Simulation summary

K2Li3GaO4 (P21/c, monoclinic), +1.6% equibiaxial strain in (001) by HSE06@PBE => calculated minimum direct energy gap 4.966 eV
BaSnGe2O7 (Imma, orthorhombic) by r²SCAN+rVV10 => calculated minimum direct energy gap 1.478 eV
MgTe (P63mc, hexagonal), +1% axial strain in the [11-20] direction by HSE06@PBE => calculated minimum direct energy gap 3.220 eV; vs expt.: unstrained MgTe (F-43m): band gap 3.6 eV
MgZnSiO4 (Imma), -0.8% biaxial strain in the (001) plane by PW91 => calculated minimum direct energy gap 3.178 eV
ordered Mg0.5Zn0.5S0.25Se0.75 (P3m1, trigonal), +1% (0001) biaxial strain, out-of-plane dimension fixed by GGA-PBEsol => calculated minimum direct energy gap 1.722 eV
BaPbHf2O6 (P4/mmm, tetragonal), -1.5% equibiaxial strain in (001) by HSE06@PBE => calculated minimum direct energy gap 4.857 eV
PbBi2Te4, nanosheet by HSE => calculated minimum direct energy gap 1.652 eV
GaAl2N3 (Cm, monoclinic), Cm-ordered, unlike-pair fraction 50% by PBE+D3 => calculated minimum direct energy gap 3.424 eV; vs expt.: GaAl2N3 (alloy, P63mc): band gap 4.87 eV (film, optical transmittance and reflectance)
Mg2SSe (P4/mmm) by GGA-PBEsol => calculated minimum direct energy gap 2.214 eV
ZrPb4Ge5 (I-4, tetragonal) by HSE => calculated minimum direct energy gap 0.596 eV
ordered Si2.5Ge0.5N4 (Pm, monoclinic) by HSE => calculated minimum direct energy gap 5.633 eV
TaNbO5 (Cmmm, orthorhombic) by HSE => calculated minimum direct energy gap 2.695 eV
ordered AlAs0.75Sb0.25 (Cm, monoclinic), -0.5% equibiaxial strain in (010) by GGA-PBE => calculated minimum direct energy gap 1.022 eV
ordered Rb0.5Na0.5BiO2 (C2, monoclinic) by RPBE+D3 => calculated minimum direct energy gap 2.250 eV
ordered PbZr0.5Ti0.5O3 (P4mm, tetragonal), -1% equibiaxial strain in (001) by mBJ => calculated minimum direct energy gap 3.847 eV
ordered WS1.5Se0.5 (Pmc21, orthorhombic) by HSE => calculated minimum direct energy gap 1.883 eV
In2GaSb3Se9, sheet by GGA-PBEsol => calculated minimum direct energy gap 0.918 eV
Si (C2/m, monoclinic), +1.6% equibiaxial strain in (001) by r²SCANh (remark: doubtful: the step to a band edge, which was taken from another method's bands, may not hold here) => calculated minimum direct energy gap 0.913 eV; vs expt.: unstrained Si (Fd-3m): smallest direct gap 3.5 eV (single crystal, approximate)
Sn2AlTaO6 (P4/mmm) by mBJ => calculated minimum direct energy gap 1.914 eV
Pd3Nb2S8 (Pbam, orthorhombic) by r²SCANh => calculated minimum direct energy gap 1.484 eV
ordered Na0.5Li0.5NbO3 (R3, rhombohedral), +2% equibiaxial strain in (0001) by PBE0@PBE => calculated minimum direct energy gap 5.684 eV
β-SbO2 (C2/c), -0.8% uniaxial strain along [001] by GGA-PBEsol => calculated minimum direct energy gap 2.279 eV; vs expt.: unstrained SbO2 (Pna21): band gap 3.26 eV (powder, UV-vis absorption at room temperature)
Mg4TeSe3 (R3m) by GGA-PBE => calculated minimum direct energy gap 1.539 eV
calcite-type LuBO3, +2% (0001) biaxial strain, out-of-plane dimension fixed by GGA-PBEsol => calculated minimum direct energy gap 5.165 eV
Ba3Ti2SnO9 (Amm2, orthorhombic), +2.4% axial strain in the [001] direction by r²SCAN+rVV10 => calculated minimum direct energy gap 3.059 eV
ZrSi3O8 (P3, trigonal), +1.6% axial strain in the [0001] direction by HSE06@PBE => calculated minimum direct energy gap 6.702 eV
AgAu3S2 (C2/m) by HSE06@PBE => calculated minimum direct energy gap 1.167 eV
Zn3S2Te (I-4m2, tetragonal), -1.5% equibiaxial strain in (001) by HSEsol => calculated minimum direct energy gap 1.898 eV
HfTiO4 (R-3m) by HSE => calculated minimum direct energy gap 3.336 eV
ordered In0.75Ga0.25P (P3m1, trigonal), -1% axial strain in the [1-100] direction by HSE06@PBE => calculated minimum direct energy gap 1.121 eV; vs expt.: In0.75Ga0.25P (P63mc): band gap 1.6 eV (nanostructure, 10 K, photoluminescence assigned to band-to-band emission)
TaSbO5 (Cmmm, orthorhombic) by PBE0@PBE => calculated minimum direct energy gap 2.618 eV
ordered Sc0.8In0.2N (R-3m, rhombohedral), -1.6% equibiaxial strain in (0001) by r²SCAN => calculated minimum direct energy gap 1.681 eV